Computed values

- In₂BPAs₂ (I4̄m2, no. 119): SevenNet-0 (machine-learned potential) C44 4.83 GPa, polycrystalline Poisson's ratio ν (Hill average) 0.411, estimated Vickers hardness (empirical correlation) 1.677 GPa, polycrystalline longitudinal sound velocity 3.727 km s⁻¹, transverse elastic wave velocity in the polycrystal 1.450 km s⁻¹, Debye temperature (elastic) 174.5 K
- CdZn₂Se₂Te (P3m1, no. 156): PBEsol bulk modulus 54 GPa
- cubic rhenium(VI) oxide, -2% biaxial strain in the (111) plane: AM05 ⟨vF⟩ 8.990 10⁵ m/s, E_strained − E_unstrained 10.53 meV/atom, mean in-plane normal stress in the tension-positive convention -6.356 GPa
- delta-TiH2 (Fm-3m): LDA density of states N(E) averaged over approximately EF ± 0.2 eV 0.554 states/eV per atom, ⟨vF⟩ 1.974 10⁵ m/s
- zinc-blende CdS (F-43m): LDA directionally averaged hole effective mass (harmonic mean) 0.248 m₀ [experiment: CdS (P63mc): hole mass = 0.8 m_e (density-of-states)]
- LaAlO₃ (lanthanum aluminium oxide) (P6̄m2, no. 187): HSEsol calculated band gap 2.96 eV [experiment: LaAlO3 (R-3c): band gap = 5.6 eV (single crystal, optical measurement)]
- CsCl-type LaHg (Pm3̄m, no. 221): PBEsol bulk modulus 59 GPa
- BN (boron nitride) (F4̄3m, no. 216), +2.4% uniaxial strain along [001]: GW (G₀W₀@PBE) calculated smallest valence-to-conduction band gap at the same k-point 10.81 eV [experiment: BN (hexagonal layered, P63/mmc): smallest direct gap = 6.36 eV (film, 300 K, photocurrent excitation spectroscopy)]